According to DFT-PBEsol, ordered Sc0.5Ga0.5N (R-3m) has a second-order elastic constant C33 of 428.9 GPa, a second-order elastic constant C44 of 84.75 GPa, a νH of 0.292, a longitudinal acoustic velocity (polycrystalline average) of 7.905 km s⁻¹, a transverse elastic wave velocity in the polycrystal of 4.284 km s⁻¹ and a ΘD (elastic) of 654.9 K.

According to DFT-PBEsol, α-BeSO4 (biaxial ε∥ = +1.2%, (001) plane) has a second-order elastic constant C33 of 86.41 GPa, a second-order elastic constant C44 of 32.04 GPa, an E_strain of 0.262 meV atom⁻¹, an average in-plane stress (tensile positive) of 0.535 GPa, a νH of 0.110 and a longitudinal acoustic velocity (polycrystalline average) of 5.526 km s⁻¹.

At the r2SCAN+rVV10 level, cristobalite-like BPO4 shows a second-order elastic constant C33 of 182.5 GPa, a second-order elastic constant C44 of 73.60 GPa, a νH of 0.126, a longitudinal acoustic velocity (polycrystalline average) of 7.383 km s⁻¹, a transverse elastic wave velocity in the polycrystal of 4.829 km s⁻¹ and a ΘD (elastic) of 724.2 K.

According to DFT (LDA), AlH3 (R-3c) (at a pressure of 6 GPa) has a second-order elastic constant C33 of 164.3 GPa, a second-order elastic constant C44 of 73.84 GPa, a νH of 0.155, a longitudinal acoustic velocity (polycrystalline average) of 9.214 km s⁻¹, a transverse elastic wave velocity in the polycrystal of 5.885 km s⁻¹ and a ΘD (elastic) of 1009 K.

According to DFT-PBEsol, ordered Mg0.5Zn0.5Se (R-3m) has a second-order elastic constant C33 of 132.8 GPa, a second-order elastic constant C44 of 32.42 GPa, a νH of 0.296, a longitudinal acoustic velocity (polycrystalline average) of 4.719 km s⁻¹, a transverse elastic wave velocity in the polycrystal of 2.540 km s⁻¹ and a ΘD (elastic) of 314.7 K.

At the DFT-PBEsol level, ordered Ge0.125Si0.875 (R3m) shows a second-order elastic constant C33 of 188.1 GPa, a second-order elastic constant C44 of 54.89 GPa, a νH of 0.227, an empirical Vickers hardness estimate of 9.164 GPa, a longitudinal acoustic velocity (polycrystalline average) of 7.907 km s⁻¹ and a transverse elastic wave velocity in the polycrystal of 4.702 km s⁻¹.

At the DFT-r2SCAN level, HfWVC2 (R3m) shows a second-order elastic constant C33 of 490.8 GPa, a second-order elastic constant C44 of 145.7 GPa, an unscreened plasma energy averaged over polarisation directions of 4.256 eV, an intraband plasma energy for polarisation parallel to the basal plane of 4.231 eV, an intraband plasma frequency ωp (E ∥ c) of 4.304 eV and an orientationally averaged ρλ figure of merit of 15.66 10⁻¹⁶ Ω m².

At the DFT-PBEsol level, Zr2RuC (P6_3/mmc) shows a second-order elastic constant C33 of 361.8 GPa, a second-order elastic constant C44 of 61.22 GPa, a νH of 0.308, a longitudinal acoustic velocity (polycrystalline average) of 6.095 km s⁻¹, a transverse elastic wave velocity in the polycrystal of 3.207 km s⁻¹ and a ΘD (elastic) of 431.1 K.

At the DFT-PBEsol level, chalcopyrite Ga0.5Al0.5As shows a second-order elastic constant C33 of 108.9 GPa, a second-order elastic constant C44 of 52.91 GPa, a νH of 0.258, an empirical Vickers hardness estimate of 6.212 GPa, a longitudinal acoustic velocity (polycrystalline average) of 5.298 km s⁻¹ and a transverse elastic wave velocity in the polycrystal of 3.027 km s⁻¹.

At the DFT-PBEsol level, Ti2HfC3 (I4/mmm) shows a second-order elastic constant C33 of 549.0 GPa, a second-order elastic constant C44 of 167.2 GPa, an unscreened plasma energy averaged over polarisation directions of 2.857 eV, an intraband plasma energy for polarisation parallel to the basal plane of 2.754 eV, an orientationally averaged ρλ figure of merit of 34.20 10⁻¹⁶ Ω m² and a basal-plane ρλ of 35.86 10⁻¹⁶ Ω m².

At the DFT-PBEsol level, Nb2TaRu3 (P4/mmm) shows a second-order elastic constant C33 of 328.0 GPa, a second-order elastic constant C44 of 60.78 GPa, an unscreened plasma energy averaged over polarisation directions of 5.439 eV, an intraband plasma energy for polarisation parallel to the basal plane of 5.643 eV, an intraband plasma frequency ωp (E ∥ c) of 5.005 eV and an orientationally averaged ρλ figure of merit of 7.602 10⁻¹⁶ Ω m².

At the DFT-PBEsol level, rutile GeO2 (biaxial ε∥ = -3.6%, (001) plane) shows a second-order elastic constant C33 of 516.5 GPa, a second-order elastic constant C44 of 165.8 GPa, an E_strain of 31.07 meV atom⁻¹, an average in-plane stress (tensile positive) of -15.46 GPa and a νH of 0.294. As measured, unstrained GeO2 (P42/mnm) has a C44 of 161.5 GPa (single crystal, ultrasonics). As measured, unstrained GeO2 (rutile structure, P42/mnm) has a C33 of 599.4 GPa (298 K). As measured, unstrained GeO2 (tetragonal, P42/mnm) has a Poisson's ratio of 0.26.

At the DFT-PBEsol level, AlB2-type TiB2 (P6/mmm) shows a second-order elastic constant C33 of 477.3 GPa, a second-order elastic constant C44 of 275.9 GPa, a νH of 0.119, a longitudinal acoustic velocity (polycrystalline average) of 11.69 km s⁻¹, a transverse elastic wave velocity in the polycrystal of 7.691 km s⁻¹ and a ΘD (elastic) of 1234 K. In experiments on TiB2 (P6/mmm), the C33 is 440 GPa (single crystal), the C44 is 250 GPa (hexagonal, single crystal, 298 K), the Poisson's ratio is 0.11 (polycrystal), the longitudinal speed of sound is 11000 m/s, or 11 km/s (ceramic, hot-pressed armor-grade), the transverse speed of sound is 7300 m/s (ceramic, about 1% porous, ultrasonic) and the Debye temperature is 820 K (calorimetric, low-temperature heat capacity).

According to DFT-PBEsol, O3-NaRhO2 (biaxial ε∥ = +2%, (0001) plane) has a second-order elastic constant C33 of 148.4 GPa, a second-order elastic constant C44 of 54.08 GPa, an E_strain of 7.865 meV atom⁻¹, an average in-plane stress (tensile positive) of 5.998 GPa, a νH of 0.247 and a longitudinal acoustic velocity (polycrystalline average) of 5.938 km s⁻¹.

At the DFT-r2SCAN level, ordered Ta0.5Nb0.5N (P-6m2) shows a second-order elastic constant C33 of 836.8 GPa, a second-order elastic constant C44 of 239.7 GPa, a νH of 0.214, a longitudinal acoustic velocity (polycrystalline average) of 7.614 km s⁻¹, a transverse elastic wave velocity in the polycrystal of 4.592 km s⁻¹ and a ΘD (elastic) of 683.5 K.

According to DFT-PBEsol, wurtzite CdTe (P6_3mc) (at a pressure of 4.5 GPa) has a second-order elastic constant C33 of 91.10 GPa, a second-order elastic constant C44 of 8.87 GPa, a νH of 0.419, a longitudinal acoustic velocity (polycrystalline average) of 3.455 km s⁻¹, a transverse elastic wave velocity in the polycrystal of 1.292 km s⁻¹ and a ΘD (elastic) of 138.4 K. As measured, CdTe (sphalerite, F-43m) at ambient pressure has a Debye temperature of 158 K (best fit to thermal property data). As measured, CdTe (zincblende, F-43m) at ambient pressure has a Poisson's ratio of 0.41, a longitudinal speed of sound of 3.35 km/s and a transverse speed of sound of 1.7 km/s (300 K).

According to DFT-PBEsol, ordered Cd0.5Hg0.5S (P3m1) has a second-order elastic constant C33 of 93.59 GPa, a second-order elastic constant C44 of 13.85 GPa, a νH of 0.376, a longitudinal acoustic velocity (polycrystalline average) of 3.645 km s⁻¹, a transverse elastic wave velocity in the polycrystal of 1.626 km s⁻¹ and a ΘD (elastic) of 186.4 K.

At the DFT-PBEsol level, ZnAlInSe4 (I-4) shows a second-order elastic constant C33 of 55.99 GPa, a second-order elastic constant C44 of 27.08 GPa, a maximum zone-centre vibrational frequency of the computational cell of 359.4 cm-1, an excess enthalpy over a mechanical mixture of I-4 ZnIn2Se4 and I-4 ZnAl2Se4 of 0.723 meV atom⁻¹, a νH of 0.267 and a longitudinal acoustic velocity (polycrystalline average) of 3.681 km s⁻¹.

According to DFT-PBEsol, hexagonal ReB2 (P6_3/mmc) has a second-order elastic constant C33 of 1081 GPa, a second-order elastic constant C44 of 278.5 GPa, a νH of 0.187, a longitudinal acoustic velocity (polycrystalline average) of 7.640 km s⁻¹, a transverse elastic wave velocity in the polycrystal of 4.740 km s⁻¹ and a ΘD (elastic) of 747.1 K. When it is measured, the C33 is 1023 GPa (hexagonal ReB2 type, 295 K, resonant ultrasound spectroscopy), the C44 is 269 GPa (hexagonal ReB2 type, 295 K, resonant ultrasound spectroscopy), the Poisson's ratio is 0.163 (polycrystal, 300 K, resonant ultrasound spectroscopy) and the Debye temperature is 738 K (polycrystal, 300 K, from elastic constants, resonant ultrasound spectroscopy).

At the DFT-r2SCAN level, TiNb2N3 (P-6m2) shows a second-order elastic constant C33 of 796.4 GPa, a second-order elastic constant C44 of 157.6 GPa, an unscreened plasma energy averaged over polarisation directions of 2.703 eV, an intraband plasma energy for polarisation parallel to the basal plane of 3.161 eV, an intraband plasma frequency ωp (E ∥ c) of 1.390 eV and an orientationally averaged ρλ figure of merit of 21.10 10⁻¹⁶ Ω m².

At the DFT-PBEsol level, delafossite CuScO2 (R-3m) shows a second-order elastic constant C33 of 392.2 GPa, a second-order elastic constant C44 of 18.77 GPa, a νH of 0.359, a longitudinal acoustic velocity (polycrystalline average) of 6.740 km s⁻¹, a transverse elastic wave velocity in the polycrystal of 3.162 km s⁻¹ and a ΘD (elastic) of 455.3 K.

According to DFT-PBEsol, PtS (P4_2/mmc) (at a pressure of 7.5 GPa) has a second-order elastic constant C33 of 389.4 GPa, a second-order elastic constant C44 of 22.18 GPa, a νH of 0.427, a longitudinal acoustic velocity (polycrystalline average) of 4.506 km s⁻¹, a transverse elastic wave velocity in the polycrystal of 1.608 km s⁻¹ and a ΘD (elastic) of 209.9 K.

According to DFT-PBEsol, BAlN2 (P-4m2) has a second-order elastic constant C33 of 514.3 GPa, a second-order elastic constant C44 of 215.5 GPa, a νH of 0.225, an empirical Vickers hardness estimate of 27.15 GPa, a longitudinal acoustic velocity (polycrystalline average) of 12.23 km s⁻¹ and a transverse elastic wave velocity in the polycrystal of 7.282 km s⁻¹.

According to DFT-PBEsol, NbMo2CN2 (P-6m2) has a second-order elastic constant C33 of 844.3 GPa, a second-order elastic constant C44 of 225.1 GPa, an unscreened plasma energy averaged over polarisation directions of 4.175 eV, an intraband plasma energy for polarisation parallel to the basal plane of 4.340 eV, an intraband plasma frequency ωp (E ∥ c) of 3.821 eV and an orientationally averaged ρλ figure of merit of 14.05 10⁻¹⁶ Ω m².